Computed values

With HISS, we obtain for a thin film exposing the (010) face of CaAgGe2 (calcium silver germanide) (about 8 Å thick (on the ordered crystal's own axes)) a DOS near E_F (about ±0.2 eV) of 0.376 states/eV per atom.
With r2SCAN, we obtain for the (100) surface of Rh4Pt intermetallic in I4/m (9.0 Å film) an E_vac − E_F of 4.83 eV.
Calculations on a neutral oxygen monovacancy (V_O) (site 3 of 3) in BaGeAs2O8 in C2/m (36-atom cell, from the pure elements) with MACE-MPA-0 (machine-learned potential) yield an E_f of 2.53 eV.
With PBEsol, we obtain for a neutral tantalum monovacancy (V_Ta) (4-fold site) in KTaO3 (potassium tantalum oxide) in C2/c (40-atom cell, from the pure elements) an E_f of 11.38 eV.
Calculations on a neutral native aluminum interstitial (Al_i) in MnPt2Al4 intermetallic in R-3m (28-atom cell, from the pure elements) with MACE-MPA-0 (machine-learned potential) yield an E_f of 1.46 eV.
Calculations on the (110) surface of TaRu3Al2 in P4/mmm (4.3 Å film) with HISS+SOC yield an E_vac − E_F of 4.71 eV.
With r2SCAN, we obtain for a (10-10) film of Na3Sr3Sb2Bi (about 14 Å thick (on the ordered crystal's own axes)) an E_vac − E_CBM of 2.10 eV.
With r2SCAN+D3(BJ), we obtain for Ir substituting for Si in orthorhombic SiSe2 in Ibam (1 in 12) a lattice constant a of 5.827 angstrom, a length of lattice vector b of 9.779 angstrom, a c-axis lattice parameter of 5.966 angstrom, a mean dopant-site bond length (CN = 4) of 2.350 angstrom and a per-atom volume change ΔV/V_0 of 1.040 %.
Calculations on SrTaF7 (strontium tantalum fluoride) in P2_1/m with HSE06 yield a lattice constant a of 4.936 angstrom, a length of lattice vector b of 7.270 angstrom, a c-axis lattice parameter of 6.774 angstrom, a D_calc of 5.503 g/cm^3, an average nearest-neighbor distance ⟨d_NN⟩ of 2.011 angstrom and an interaxial angle β in the conventional cell of 94.45 deg. Experimentally, SrTaF7 (P21/m) has a = 4.875, b = 7.196, c = 6.722 Å (cell quoted from ICSD 417254, on the paper's own axes).
With HSE12s, we obtain for Sc3SeS2(100) surface in Immm (5.5 Å film) a DOS near E_F (about ±0.2 eV) of 0.508 states/eV per atom.
Calculations on hafnium on the scandium site (Hf_Sc) in Y5Sc4In4 intermetallic in P-1 (1 in 8) with r2SCAN yield a substitutional energy of 0.47 eV.
With PBEsol, we obtain for the (010) surface of MgSc6Cu5 intermetallic in Cmmm (20.8 Å film) an E_vac − E_F of 3.51 eV.
With PBEsol, we obtain for the (11-20) surface of Co3Cu5 in R-3m (4.9 Å film) an E_vac − E_F of 4.52 eV.
With HISS, we obtain for a 2D sheet of As2S2Se in P2_1/c (1 layer) a calculated lowest direct band-gap energy E_dir of 3.376 eV and a harmonic average of the effective mass of holes over crystal directions of 1.255 m0.
With r2SCAN+rVV10, we obtain for a 2D sheet of RuTlOCl4 in C2/m (1 layer) (remark: doubtful) an E_vac − E_F of 6.81 eV.
Calculations on La4Ti2Zn2Bi3AsO4 in Fmm2 with r2SCAN+D3(BJ) yield a calculated energy gap of 0.00 eV.